Simulation summary

DFT-LDA predicts that hcp ruthenium ((11-20) plane strained biaxially by -3.6%) has a calculated band gap of 0.00 eV. Experiment gives unstrained Ru (hexagonal, P63/mmc) a band gap of 0 eV (a metal, no gap).
DFT-LDA predicts that PbZnSe2 (space group P-6m2) (remark: doubtful: the gap is so narrow that the bands may be crossed or inverted) has a calculated smallest direct gap of 0.193 eV.
PBE+D3(BJ) predicts that SnCdO2 (space group Pm) (on the lattice of SnZnO2) has a mean distance to the nearest neighbour of 2.067 Å and a mean distance from the Cd site to its 3 nearest neighbours of 2.218 Å.
DFT-LDA gives zirconium diselenide (space group P-3m1, #164) a volume of 23.7 Å³/atom.
MACE-MPA-0 (machine-learned potential) gives Al2CaSrO6 (space group P4/mmm, #123) ([001] axis strained uniaxially by +1.5%) an energy relative to the unstrained cell of 1.214 meV/atom and a uniaxial stress, positive in tension of 2.247 GPa.
r2SCAN meta-GGA gives Mo3TaC4 (space group Pm-3m, #221) (lattice parameters set to TaV3C4 values) a bulk modulus of 508 GPa.
PET-OMat-S (machine-learned potential) predicts that Ag2LiBN2 (space group I4/mmm, #139) has a volume of 14.2 Å³/atom.
AM05 gives VInO2S2 (space group Cmmm, #65) (lattice parameters set to InTaO2S2 values) a density of states within about 0.2 eV of the Fermi level of 0.442 states/eV per atom.
r2SCAN meta-GGA predicts that Al5NbTi2 (space group Pmm2, #25) ((100) plane strained biaxially by -3%) has a density of states within about 0.2 eV of the Fermi level of 0.413 states/eV per atom.
DFT (PBEsol) predicts that TaWMo2N4 (space group P3m1) (+1% uniaxial strain along [0001], other dimensions held) has a density of states within about 0.4 eV of the Fermi level of 0.417 states/eV per atom, an energy relative to the unstrained cell of 2.524 meV/atom and a uniaxial stress, positive in tension of 8.228 GPa.
PET-OMAD-S+D3(BJ) (machine-learned potential) predicts that Al4GaYN6 (space group Cm, #8) has a bulk modulus of 177 GPa.
DFT (PBE) gives SnSi3C2Ge2 (space group Pmm2, #25) ((100) plane strained biaxially by -2.4%) a density of states within about 0.2 eV of the Fermi level of 0.216 states/eV per atom.
RPBE predicts that TiMg2GeO6 (space group R3, #146) ((0001) plane strained biaxially by +1.2%) has a volume of 10.9 Å³/atom.
PBE+U predicts that Cr4HfPb5O15 (space group Cmm2, #35) has a largest spin moment on one atom of 2.890 μB.
HSE06 hybrid DFT predicts that PTO (space group R3m, #160) has a calculated band gap of 3.57 eV.
PET-OMat-S (machine-learned potential) gives NiTiSi2 (space group P4/mmm, #123) ((001) plane strained biaxially by +3%) an energy relative to the unstrained cell of 13.65 meV/atom and a mean in-plane stress, positive in tension of 5.425 GPa.
DFT (PBEsol) gives cobalt monosilicide (space group P63/mmc, #194) a density of 5.017 g/cm³, a mean distance to the nearest neighbour of 2.220 Å, a lattice constant a of 3.870 Å, a lattice constant c of 4.440 Å and a shortest distance from Co to another atom of 2.220 Å. As measured, CoSi (cubic, P213) has a density of 6.6 g/cm³.
revPBE predicts that fluorite TiO2 (space group Fm-3m) has a hole mass (harmonic mean over directions) of 0.573 m_e. In experiments on TiO2 (anatase, I41/amd), the hole mass is 0.8 m_e.
DFT (PBEsol) gives rhombohedral CuScO2 a volume of 12.6 Å³/atom. As measured, it has a volume of 12.75 Å³/atom (diffraction).
HSE06@PBE gives aluminum antimonide (space group F-43m, #216) a calculated smallest direct gap of 2.134 eV. When it is measured, the smallest direct gap is 2.3 eV (300 K).
DFT (PBEsol) predicts that CoTa (space group Pm-3m, #221) (remark: not the ground state; doubtful) has a density of states within about 0.2 eV of the Fermi level of 1.479 states/eV per atom and a spin polarisation near the Fermi level of -11.70 %.
DFT (PBEsol) gives potassium hexafluorogermanate (space group P-3m1, #164) (lattice parameters set to K2IrF6 values) a lowest optical phonon at the zone centre (negative if imaginary) of 43.02 cm⁻¹.
DFT (PBE) predicts that Sn2SSe (space group P21/m, #11) (remark: doubtful: it includes the strain energy of another functional's geometry) has an energy relative to the Pmn21 order of -0.208 meV/atom.
DFT (PBEsol) predicts that SnSi3C4 (space group P-43m) (-0.5% biaxial strain in the (111) plane) has a mean electron effective mass of 0.62 m_e.